{"formula": "Mg2PbZnSe4", "sg": "I-42m", "case": "on the lattice of Mg2HgZnSe4", "xc": "HISS+SOC", "calculated bandgap [eV]": 1.50}
{"formula": "MgZn2O3", "sg": "P3m1", "case": "at 20 GPa", "xc": "GLLB-SC", "calculated bandgap [eV]": 3.42, "observed": "MgZn2O3 (alloy, P63mc): band gap = 3.99 eV (film, optical transmission)"}
{"formula": "IBrCl2", "sg": "P-1", "xc": "r²SCAN+D3(BJ)", "calculated bandgap [eV]": 1.64}
{"formula": "Mg3ZnO4", "sg": "Pm-3m", "xc": "r²SCANh", "calculated bandgap [eV]": 3.98}
{"formula": "Pb2MgSnTe4", "sg": "R3m", "case": "+2% equibiaxial strain in (11-20)", "xc": "sX-LDA", "calculated bandgap [eV]": 0.59}
{"formula": "Ca2InGaN2", "sg": "P4mm", "case": "at a pressure of 3 GPa", "xc": "DFT (PBEsol)", "calculated bandgap [eV]": 0.00}
{"formula": "TaPt", "sg": "Cmcm", "xc": "DFT (r2SCAN)", "calculated bandgap [eV]": 0.00, "observed": "TaPt (phase not stated): band gap = 0 eV (a metal, no gap)"}
{"formula": "α-iron disilicide", "case": "+2% [001] uniaxial strain, lateral dimensions fixed", "xc": "hybrid DFT (HSE06)", "calculated bandgap [eV]": 0.00, "observed": "unstrained FeSi2 (β, Cmce): band gap = 0.85 eV (direct)"}
{"formula": "Sc2H2O2SeS", "sg": "Pm", "xc": "mBEEF", "calculated bandgap [eV]": 2.17}
{"formula": "lithium aluminum disulfide", "sg": "P-4m2", "xc": "hybrid DFT (HSE06)", "calculated bandgap [eV]": 4.34}
{"formula": "Na2PbCdCl6", "sg": "R3", "case": "+1.5% uniaxial strain along [1-100], other dimensions held", "xc": "PBEsol+D3", "calculated bandgap [eV]": 3.54}
{"formula": "SrHfPd2", "sg": "P4/mmm", "xc": "hybrid DFT (HSE06)", "calculated bandgap [eV]": 0.00}
{"formula": "Cd4Zn2SeS3Te2", "sg": "C2", "case": "-3% equibiaxial strain in (001)", "xc": "DFT (PBEsol)", "calculated bandgap [eV]": 0.59}
{"formula": "PdNiGe", "sg": "P4/nmm", "case": "+1.5% [110] uniaxial strain, lateral dimensions fixed", "xc": "DFT (PBEsol)", "calculated bandgap [eV]": 0.00}
{"formula": "BaCaY4O8", "sg": "F-43m", "xc": "hybrid DFT (HSE06)", "calculated bandgap [eV]": 5.26}
{"formula": "Sn5Ge2Si3", "sg": "Imm2", "case": "-1.6% biaxial strain in the (100) plane", "xc": "DFT (PBEsol)", "calculated bandgap [eV]": 0.00}